Crystal; Space group; System; experimental value; Functional; Remark; Formation energy from the elements [eV atom⁻¹]
eta-AuSn4; Ccce, orthorhombic; -; AuSn4 (Aea2): formation enthalpy -39.5 kJ/mol (by solution calorimetry); OFR2; -; -0.03
trigonal V3MoS5Se3; P3m1, trigonal; -; -; r2SCAN meta-GGA; doubtful: it includes the strain energy of another functional's geometry; -0.94
rhombohedral BiSnSbTe4; R3m, rhombohedral; -; -; optPBE-vdW; -; -0.22
tetragonal SrLiN; I4mm, tetragonal; -; -; r2SCAN meta-GGA; -; -0.12
Sn2GeSi; P3m1; -; -; rSCAN; doubtful: it includes the strain energy of another functional's geometry; 0.21
SnSSe; I212121; -; -; DFT-LDA; doubtful: it relaxed to a cell whose proportions differ from the given one's by over 8%; -0.31
KNa4I5; R-3m; -; -; AM05; -; -1.35
cubic ordered InSb0.25P0.75; Pm-3m, cubic; -; -; DFT (PBEsol); -; 0.06
hexagonal TaAs; P-62m, hexagonal; -; -; PET-OMat-S (machine-learned potential); -; 0.13
tetragonal LaLuH4; P4/nmm, tetragonal; 2:2 superlattice; -; r2SCAN meta-GGA; -; -0.72
monoclinic Ag2SnSTeSe; Cc, monoclinic; -; -; PET-OMat-S (machine-learned potential); -; -0.20
tetragonal GeZr3O8; I-42m, tetragonal; -; -; DFT-LDA; doubtful: it includes the strain energy of another functional's geometry; -3.44
cubic Co2LiSn; Fm-3m, cubic; -; -; r2SCAN+rVV10; -; 0.12
InGa2PAs2; P3m1; -; -; DFT (PBEsol); -; -0.26
cubic Lu4Pd3PtBi4; P-43m, cubic; -; -; HSE06 hybrid DFT; -; -1.13
AgRh4Ti5; P4/mmm; -; -; r2SCAN meta-GGA; -; -0.61